Calculated properties

Within SevenNet-0 (machine-learned potential), YMn2O4 in C2/c, No. 15 (remark: not the ground state) is found to have a shear modulus (VRH average) of 42.65 GPa, a VRH-averaged elastic modulus E of 113.3 GPa, a Poisson's ratio from the Hill-averaged bulk and shear moduli of 0.329, a polycrystalline longitudinal elastic wave velocity v$_l$ of 6.005 km/s, a speed of sound (shear waves, polycrystal) of 3.033 km/s and a Debye temperature from elastic wave velocities of 425.7 K.
Within rigid-ion Morse (force field), polar orthorhombic zirconium dioxide (uniaxially strained by +2.4% along [100], zero transverse strain) is found to have an E(ε) − E(0) of 10.11 meV per atom and a tension-positive uniaxial stress of 11.33 GPa.
rhombohedral bismuth sodium titanate in R3, no. 146 was studied in HSE06 hybrid DFT, where its calculated bandgap energy equals 3.94 eV. Measurements on Bi0.5Na0.5TiO3 (rhombohedral perovskite, R3c) find a band gap of 3.3 eV.
Within DFT (PBEsol), hexagonal NiAg in P$\bar{6}$m2, no. 187 (remark: doubtful) is found to have an average DOS within approximately ±0.2 eV of the Fermi level of 1.084 states/eV per atom, a spin polarization around the Fermi energy of -49.61 % and a highest spin magnetic moment among all atomic sites of 0.278 μ_B.
Within r2SCAN meta-GGA, trigonal PbSi$_2$CGe$_2$ in P3m1, no. 156 (remark: doubtful: it includes the strain energy of another functional's geometry) is found to have a ΔH$_f$ of 0.34 eV/atom.
ScGa2AlO6 in Cm was studied in HSE06 hybrid DFT, where its calculated bandgap energy equals 4.42 eV.
tetragonal RbNaO in P4/nmm, no. 129 was studied in DFT (PBE), where its calculated bandgap energy equals 0.69 eV.
monoclinic Sc$_3$BAlN$_5$ in Cm, no. 8 was studied in PET-OMAD-S (machine-learned potential), where its K$_0$ equals 181 GPa.
ZrTe5 in Cmcm was studied in PBE+D3(BJ), where its longest Te bond length in the first coordination shell equals 3.503 angstrom.
Within DFT (PBE), 4H-Ge in P63/mmc (+2.25% biaxial strain in the (0001) plane, other dimensions held) is found to have a lowest q = 0 optical phonon frequency ν$_{opt}$ (minus sign if imaginary) of 45.61 cm⁻¹.
Within PBEsol+D3(BJ)-ATM, zinc-blende HgSe in F-43m (+1.2% biaxial strain in the (111) plane) is found to have a mean atomic volume of 28.4 Å3/atom. As measured, unstrained HgSe (F-43m) has a volume of 28.07 Å³/atom (diffraction).
Within DFT (PBEsol), CoNiTe2 in P-3m1 (-2% uniaxial strain along [0001]) is found to have a mean atomic volume of 17.5 Å3/atom.
hexagonal ScTiInC in P$\bar{6}$m2, no. 187 (strained +3.6% in shear between [0001] and [11$\bar{2}$0]) was studied in DFT (PBEsol), where its calculated bandgap energy equals 0.00 eV.
Within r2SCAN meta-GGA, monoclinic H$_4$MnO$_2$Br$_2$ in C2/m, no. 12 (under uniaxial strain of +2% in the [010] direction) (remark: not the ground state; doubtful) is found to have a directionally averaged hole effective mass (harmonic mean) of 1.649 m_e.
Within DFT (PBEsol), hexagonal ordered Ge$_{1.5}$Si$_{1.5}$N$_4$ in P$\bar{6}$, no. 174 (biaxial ε$_∥$ = +1%, (0001) plane) is found to have an effective mass of electrons of 0.35 m_e.
orthorhombic ordered BaZr$_{0.5}$Ti$_{0.5}$O$_3$ in Amm2, no. 38 (+3% biaxial strain in (001), no Poisson relaxation) was studied in rigid-ion Morse (force field) (remark: doubtful), where its E(ε) − E(0) equals 29.09 meV per atom and its mean biaxial stress (tension positive) equals 10.42 GPa.